L12 Pd3Fe (Pm-3m) by PBE -> net moment 1.08 μB/atom; vs expt.: saturation moment per atom = 1.09 μB (Cu3Au type, 0 K, ordered state)
3R-MoS2 (R3m), sheet, 5 layers by HSE06@PBE (remark: doubtful) -> ionization energy 5.14 eV; vs expt.: MoS2 (2H monolayer, P63/mmc): ionisation energy = 6.02 eV (monolayer, UPS)
HfSSe (No. 156) by HSE06@PBE -> theoretical band gap 1.37 eV
L12 Cu3Pd (No. 221) by PBE -> density of states within about 0.4 eV of the Fermi level 0.359 states/eV per atom, Drude plasma energy (mean over directions) 6.844 eV, resistivity times mean free path, ρλ (mean over directions) 8.216 10⁻¹⁶ Ω m², energy of mixing from Pd and Cu in the Fm-3m structure -99.22 meV/atom
YAlInN3(11-20) (No. 156), t_film = 4.8 Å by r²SCAN -> surface energy 2.10 J/m2
La4N2S3 (No. 58) by LDA (remark: doubtful: it includes the strain energy of another functional's geometry) -> energy of formation -2.09 eV/atom
Ti2Ni2SnSi (No. 31) by PET-OMat-S (machine-learned potential) -> volume 15.0 Å³/atom
Si8GeCSn6 (No. 38) by PET-MAD-S 1.6 (machine-learned potential) -> shear modulus (Hill average) 36.54 GPa, Young's modulus (Hill average) 93.09 GPa, highest zone-centre vibration of the computed cell 528.2 cm⁻¹, energy of mixing from Si4GeSn3 and Si4CSn3 in the Pmm2 structure -4.025 meV/atom
PtNiSi2 (No. 26) by PET-OMat-S (machine-learned potential) -> volume 13.7 Å³/atom
Hf2MoWO10 (Cm) by SCAN -> hole mass (harmonic mean over directions) 2.049 m_e
NiCu (C2/m), (100) surface, 12.1 Å film by vdW-DF-C09 -> density of states within about 0.2 eV of the Fermi level 1.133 states/eV per atom, spin polarisation near the Fermi level -50.53 %, largest spin moment on one atom 0.345 μB
Ta2O5(010) (No. 59), t_film = 19.5 Å by AM05 (remark: doubtful: it includes the strain energy of another functional's geometry) -> surface energy 0.71 J/m2
alpha-GeSe (No. 62), sheet, N = 2 layers by LDA -> ionization energy 4.76 eV; vs expt.: GeSe (orthorhombic (GeS-type, Pnma)): ionisation energy = 5.47 eV (photoemission)
CdI2-type PtSe2 by rev-vdW-DF2 -> density of states within about 0.2 eV of the Fermi level 0.235 states/eV per atom
InGa2AlO6 (No. 146), neutral Ga vacancy (V(Ga)) (site 1 of 2), supercell size: 40 atoms, reference: pure elements by PBEsol -> defect formation energy 9.12 eV
Sn7Si (I-42m) by PBE -> energy of formation 0.12 eV/atom
ScZnAlO4 (R3m), neutral Zn interstitial, 28-atom cell by PBEsol -> largest shift of a host atom 0.370 Å
Ga2OSTe (Imm2), I substituting for Te (site 2 of 2), 1 in 6 by PBE (remark: doubtful: it includes the strain energy of another functional's geometry) -> substitution energy 0.96 eV
SnSi2Ge3 (No. 119) by HSE06@PBE -> theoretical widest gap near the Fermi level 0.763 eV, theoretical gap between filled and empty levels 0.763 eV
Au2AgSn (P-6m2), (11-20) surface, 6.3 Å film by PBEsol -> density of states within about 0.2 eV of the Fermi level 0.384 states/eV per atom
Hf3Ge2 (No. 127), neutral Hf self-interstitial (Hf(i)), Ge-rich case, periodic cell with 40 atoms by PET-OMAD-S (machine-learned potential) -> defect formation energy 6.19 eV
NbW (No. 65) by PBE -> lattice constant a 3.230 Å, lattice constant b 4.574 Å, lattice constant c 4.588 Å, density 13.56 g/cm³, mean distance to the nearest neighbour 2.800 Å, shortest distance between two atoms 2.800 Å
PbCd2Zn3Se6 (No. 8) by rev-vdW-DF2 (remark: doubtful) -> hole mass (harmonic mean over directions) 1.214 m_e
Ni2Al5 (No. 166) by LDA -> density of states within about 0.2 eV of the Fermi level 0.380 states/eV per atom